Computed values

Compound  Symmetry  System  experimental value  Functional  Remark  Result
FeOCl-type INZr  -  temperature: 900, bands: hse06, carriers: electrons, doping: 18  -  r2SCAN's bands fitted to HSE06's (without spin-orbit coupling)  -  Eg (HSE06) of the input bands 2.16 eV
AuKS  I4/mmm  -  AuKS (Cmcm): volume 26.89 Å³/atom (diffraction)  r2SCAN+rVV10  -  mean atomic volume 31 A^3/atom
F4Nb3O14Rb2W3  Pmm2  -  -  a learned potential, on a structure that the potential relaxed and DFT didn't  -  equilibrium volume V0 from ML force field relaxation only (no DFT relaxation) 14.47 A^3/atom; formation energy from a machine-learning potential on its own relaxed structure without DFT relaxation -2.618 eV/atom; ML-potential decomposition energy (negative if stable, structure relaxed by the potential and not by DFT) 51 meV atom⁻¹
Al3Hf  P4/mmm  -  -  r²SCAN  -  net spin moment 0.0 Bohr magnetons per atom
B6MoRe2  P63/mmc  -  -  HSE  -  computed VBM–CBM gap 0.0 eV
Cs2GaLuO4  P1  -  -  r2SCANh  -  computed VBM–CBM gap 4.1 eV
GaO  Aea2  -  -  r²SCAN  -  K0 101 GPa
Ag4CdP12  Pbcn  -  -  r²SCAN  -  D_calc 4.59 g/cm^3; energy above the lowest-energy combination of other phases 11 meV atom⁻¹; cohesive energy 3.20 eV/atom
AsBiO3  Pna21  -  -  r2SCAN+D4  -  D_calc 7.19 g/cm^3
HgO2Pt  C2/m  -  -  r2SCAN+rVV10  -  net spin moment 0.0 Bohr magnetons per atom
B2Cs2O6ScTl  P21  -  -  r²SCAN  -  D_calc 4.60 g/cm^3; energy above the lowest-energy combination of other phases 23 meV atom⁻¹; cohesive energy 5.56 eV/atom
Ba5Sb3  P63/mcm  -  -  r2SCAN+rVV10  the magnetic order is undecided  largest local moment 0.06 Bohr magnetons; saturation magnetization 0.03 T
Mg3BiN  P63/mmc  -  -  r²SCAN  -  computed minimum vertical gap between the valence and conduction bands 1.09 eV
tetragonal zircon BiVO4  I41/amd  (100) surface  -  r2SCAN+rVV10  -  surface formation energy 0.5 J/m2
Sb3Se6Y  P21/m  (001) slab  -  r²SCAN  -  surface formation energy 0.1 J/m2
P4Sn3  P-43m  (100) slab  -  r²SCAN  -  surface formation energy 0.5 J/m2
C2NNbTi2  P63/mmc  -  -  GGA-PBEsol  -  net spin moment 0.0 Bohr magnetons per atom
CsNO26SbTaW6  P1  -  -  r2SCAN+U  -  D_calc 5.94 g/cm^3; energy above the lowest-energy combination of other phases 32 meV atom⁻¹
SSeW  P-3m1  -  -  a thermal average over PBEsol's bands (fitted to HSE06's)  -  conductivity effective mass of holes from the HSE06 band structure 0.652 m0
BiCuS2  Pnma  -  -  r2SCAN+rVV10  -  K0 61 GPa
Se9Sn2Sr4  Pbam  -  -  r2SCAN+rVV10  -  computed Kane energy EP of the lowest direct interband transition 0.00 eV
BCaNNi  P4/nmm  -  -  r²SCAN  -  mean atomic volume 12 A^3/atom
CTa  P63/mmc  (10-10) slab  CTa (Fm-3m): work function 3.8 eV  r²SCAN  -  work function φ 3.8 eV
F20Pb7Sb2  P-1  -  -  r2SCAN+rVV10  -  D_calc 7.26 g/cm^3; energy above the lowest-energy combination of other phases 34 meV atom⁻¹; cohesive energy 4.10 eV/atom